Simulation summary

Crystal  Space group  System  Theory  Result  expt.
Hf2TiCo4NiB2  P4/mbm  -  DFT-r2SCAN  ΔHf -0.5 eV per atom  -
RbGdS4  P4/nbm  -  DFT-r2SCAN  volume per atom 25 Å³/atom  -
LaNi3ZnAl  P2/m  -  DFT-r2SCAN  ΔHf -0.4 eV per atom  -
Cs2MnV2O6Br2  Cmm2  -  r2SCAN+U  ΔHf -2.2 eV per atom  -
Na6Ni3Sn7O20  P-1  -  r2SCAN+U  ΔHf -1.8 eV per atom  -
TaON  P2_1/m  compare: structure  RPBE  V_RPBE 11.20 Å³/atom; E_form (GGA-RPBE) -1.656 eV per atom  TaON (P21/c): volume = 10.66 Å³/atom (diffraction)
Li2MoO4  Fd-3m  -  DFT-r2SCAN  shear modulus G 39.6 GPa; Young's modulus E 101 GPa  -
NaSrAgC4  Cmcm  -  DFT-r2SCAN  ΔHf 0.2 eV per atom  -
LiTaTeO6  P2_1  -  DFT-r2SCAN  net spin moment 0.0 μB/atom  -
Ca3FeSnO6  R-3c  -  r2SCAN+U  ΔHf -2.6 eV per atom  -
AuIrF8  C2/m  -  DFT-PBE  maximum on-site magnetic moment 0.81 μ_B; μ_0M_s 0.00 T; magnetic energy difference ΔE = E_other − EFM (lowest-energy other order) -5 meV per magnetic atom  -
Na3PS4  I-43m  -  DFT-r2SCAN  volume per atom 21 Å³/atom  Na3PS4 (P-421c): volume = 21.44 Å³/atom (300 K, diffraction)
LiBF4  I-42m  -  r2SCAN0  net spin moment 0.0 μB/atom  -
BaTiS3  P6_3mc  -  DFT-HSE06  calculated Eg^dir 0.62 eV  BaTiS3 (quasi-1D hexagonal, P63cm): band gap = 0.28 eV (optical absorption)
CaTa2B6  P6/mmm  -  DFT-PBE  ρ 8.84 g/cm3; energy above the convex hull of competing phases 35 meV/atom; E_coh 6.75 eV per atom; density of states at the Fermi level 0.12 per eV per atom  -
Mg(OH)2  Pmn2_1  -  r2SCAN+rVV10  net spin moment 0.0 μB/atom  -